Calculations on a (10-10) film of SrIn2 (about 9 Å thick, with Bi for the outermost In) with PBEsol yield a work function of 4.06 eV. With PBEsol, we obtain for HfZr$_2$CN$_2$(10$\bar{1}$0) surface [P$\bar{3}$m1, No. 164] (5.6 Å film) a work function of 3.58 eV. With PBEsol, we obtain for rock-salt MnO(001) surface [Fm$\bar{3}$m, No. 225] (13.3 Å film) (remark: not the ground state) a work function of 3.22 eV. With LDA, we obtain for a sheet of ZrSeTe [P3m1] (2 layers) (remark: doubtful) a work function of 5.31 eV. Calculations on the (100) surface of MgGaN [P4/nmm] (7.9 Å film) with PBEsol yield a work function of 3.72 eV. Measurements on the (110) surface of NiAl (Pm-3m) find a work function of 4.81 eV (CsCl structure (B2), (110) face, photoemission low-energy cutoff). With PBE, we obtain for CsCl-type NiAl(110) surface (4.0 Å film) a work function of 4.56 eV. With PBE, we obtain for a (111) slab of Fe$_3$Ga (about 8 Å thick, with Pt for the outermost Fe) a work function of 4.83 eV. Calculations on the (0001) surface of TiW4 [R-3m] (13.8 Å film) with PBE yield a work function of 4.08 eV. Calculations on a neutral tin-on-lead antisite ($\mathrm{Sn_{Pb}}$) in a sheet of PbSi$_3$C$_3$Sn (32-atom cell) with r²SCAN (remark: doubtful) yield a work function of 4.11 eV. With PBE+D3(BJ), we obtain for a 2D sheet of CuC$_2$N$_2$S$_2$ [P$\bar{1}$, No. 2] (1 layer) (remark: not the ground state; doubtful: the run may have ended in a false, metastable or unconverged electronic or spin state) a work function of 5.72 eV. In experiments on MoSi2 (I4/mmm), the work function is 4.73 eV. With HSE06, we obtain for β-MoSi$_2$(11$\bar{2}$0) surface [P6$_2$22, No. 180] (8.4 Å film) a work function of 4.30 eV. Calculations on ordered W$_{0.5}$Mo$_{0.5}$Si$_2$(110) surface [P4/mmm, No. 123] (4.5 Å film) with PBEsol yield a work function of 4.50 eV.